{"compound": "monoclinic In4 Mg1 S3", "space_group": "P2/c", "method": "PET-OMAD-S (machine-learned potential)", "remark": "without LO-TO splitting", "highest phonon wavenumber at q = 0 (without LO–TO splitting) [cm^-1]": 234}
{"compound": "tetragonal CuO (copper monoxide)", "space_group": "P42/mmc", "experiment": "CuO (C2/c): volume 10.11 Å³/atom (diffraction)", "method": "DFT (r2SCAN)", "mean atomic volume [Å³/atom]": 10.8}
{"compound": "tetragonal Cr3 Mn1 Te4", "space_group": "P-42m", "method": "DFT (r2SCAN)", "mean atomic volume [Å³/atom]": 29.6}
{"compound": "orthorhombic ordered NaBr0.5I0.5", "space_group": "Imma", "method": "SevenNet-l3i5 (machine-learned potential)", "Voigt–Reuss–Hill shear modulus [GPa]": 8.38, "Young's modulus E in the Hill approximation [GPa]": 21.52, "isotropic Poisson ratio (VRH)": 0.284, "polycrystalline P-wave velocity [km/s]": 2.880, "transverse acoustic velocity v_T in polycrystalline form [km/s]": 1.581, "Debye temperature from elastic constants [K]": 166.5}
{"compound": "tetragonal Ag1 Pd2 Sn1", "space_group": "P4/mmm", "system": "with the lattice vectors of Pd2CuSn", "method": "HSEsol", "c13 [GPa]": 214.7, "c33 [GPa]": 288.0, "c44 [GPa]": 93.52, "isotropic Poisson ratio (VRH)": 0.372, "polycrystalline P-wave velocity [km/s]": 5.158, "transverse acoustic velocity v_T in polycrystalline form [km/s]": 2.329}
{"compound": "tetragonal Ba1 Bi2 Ca2 O1 Sr1", "space_group": "I4mm", "method": "PBEsol+D3", "calculated minimum vertical band gap [eV]": 0.559}
{"compound": "wurtzite magnesium selenide", "space_group": "P63mc", "system": "under uniaxial strain of -0.75% in the [11-20] direction", "experiment": "unstrained MgSe (zinc blende, F-43m): band gap 4.05 eV (300 K)", "method": "hybrid DFT (HSE06)", "calculated E_gap [eV]": 3.67}
{"compound": "cubic Ir7 Pb6 Y4", "space_group": "Im-3m", "system": "under uniaxial strain of +0.5% in the [001] direction", "method": "DFT (r2SCAN)", "mean atomic volume [Å³/atom]": 20.6}